DFT results

PBE gives NTi (under biaxial strain of -0.5% in the (110) plane) a mean atomic volume of 9.5 Å³/atom. In the lab, unstrained NTi (Fm-3m) shows a volume of 9.49 Å³/atom (diffraction). PBE predicts that AsGa (at 2 GPa) has a mean atomic volume of 23.3 Å³/atom. In experiments on AsGa (F-43m) at ambient pressure, the volume is 22.59 Å³/atom (diffraction). r2SCAN predicts that CaP2Pd2 (I4/mmm) has a mean atomic volume of 16.7 Å³/atom. revTPSS predicts that rhombohedral AlF3 has a mean atomic volume of 11.0 Å³/atom. As measured, AlF3 (R-3c) has a volume of 10.92 Å³/atom (diffraction). PBEsol gives B2 AlIr (Pm-3m) (at 4 GPa) a mean atomic volume of 13.1 Å³/atom. r2SCAN+D3(BJ) predicts that GeSSe (P3m1) ([0001] axis strained uniaxially by -1%) has a mean atomic volume of 21.0 Å³/atom. PBE gives TeZn a mean atomic volume of 29.3 Å³/atom. In experiments on TeZn (F-43m), the volume is 28.08 Å³/atom (diffraction). PET-MAD-S 1.6 (machine-learned potential) predicts that S2SeZn3 (I-4m2) has a mean atomic volume of 20.6 Å³/atom. PBEsol gives BaO6Sb2 (P-31m) a mean atomic volume of 15.7 Å³/atom. As measured, BaO6Sb2 (P-31m) has a volume of 15.59 Å³/atom (294 K, diffraction). PBEsol gives GeO4Pb (I4_1md) a mean atomic volume of 11.8 Å³/atom. r2SCAN gives SeZn (P6_3/mmc) a mean atomic volume of 18.9 Å³/atom. Measurements on SeZn (F-43m) find a volume of 22.55 Å³/atom (diffraction). PET-OMat-S (machine-learned potential) predicts that MgS3Zn2 (I-4m2) has a mean atomic volume of 21.1 Å³/atom.